Calculated properties

Rh$_4$Ir$_6$NiRu (P$\bar{1}$, #2) by r²SCAN → volume 13.7 Å³/atom
PSe$_2$ (C2, #5) by r2SCAN+D3(BJ) → volume 26.3 Å³/atom
Sn$_2$AsTeSe$_3$ (C2, #5) by SevenNet-0 (machine-learned potential) → volume 29.8 Å³/atom
ZnSiPBi (Cc, #9) by GGA-PBEsol → volume 23.6 Å³/atom
VPd$_6$Au$_2$ (C2/m, #12) by PET-OMat-S (machine-learned potential) → volume 15.6 Å³/atom
IrTi$_4$Al$_5$ (P4/mmm, #123) by r²SCAN → volume 15.7 Å³/atom
ScInPbCl$_6$ (P312, #149) by MACE-MPA-0 (machine-learned potential) → volume 33.9 Å³/atom
Mg$_2$HgZnSeTe$_3$ (P1, #1) by r²SCAN → volume 31.0 Å³/atom
C16H20S2 (P-1), at 1 GPa by r2SCAN+D3(BJ)-ATM → volume 8.6 Å³/atom
Zr$_3$Bi$_2$Ga (Cmcm, #63) by HSEsol → volume 23.0 Å³/atom
SbInO3 (Pnma) by GGA-PBEsol → volume 13.3 Å³/atom
Pb$_3$SrTa$_2$S$_9$ (P$\bar{3}$m1, #164) by r²SCAN → volume 27.6 Å³/atom
UMo$_2$ (Cmcm, #63) by LDA → volume 17.5 Å³/atom
ScB12 (Fm-3m) by PET-OMat-S (machine-learned potential) → volume 7.8 Å³/atom; vs experiment: volume = 7.80 Å³/atom (diffraction)
SrMg$_2$Hg$_2$ (I4/mmm, #139), (100)-plane biaxial strain: +0.8% by GGA-PBEsol → volume 25.8 Å³/atom
U$_3$RuRh$_2$Sn$_3$ (P$\bar{6}$, #174), (0001)-plane biaxial strain: +0.5% by MACE-MPA-0 (machine-learned potential) → volume 21.0 Å³/atom
Mg$_2$CdZnS$_4$ (P3m1, #156) by HSE06 → volume 22.7 Å³/atom
Ir$_2$ZnAl (P4$_2$/mmc, #131) by r²SCAN → volume 13.5 Å³/atom
Sr8SnPbO12 (R-3) by r²SCAN → volume 15.8 Å³/atom
Hf$_4$MgGaN$_2$ (P$\bar{6}$m2, #187) by r²SCAN → volume 16.2 Å³/atom
PbS (Amm2) by r²SCAN → volume 30.6 Å³/atom; vs experiment: PbS (Fm-3m): volume = 26.06 Å³/atom (250 K, diffraction)
Ga2TaNbO8 (Cmmm), at 6 GPa by GGA-PBEsol → volume 10.6 Å³/atom
NaIn$_3$As$_2$Se$_2$ (P$\bar{4}$m2, #115) by LDA → volume 28.6 Å³/atom
1T-WSe2 (P-3m1) by GFN1-xTB (tight binding) → volume 18.1 Å³/atom; vs experiment: WSe2 (P63/mmc): volume = 20.15 Å³/atom (diffraction)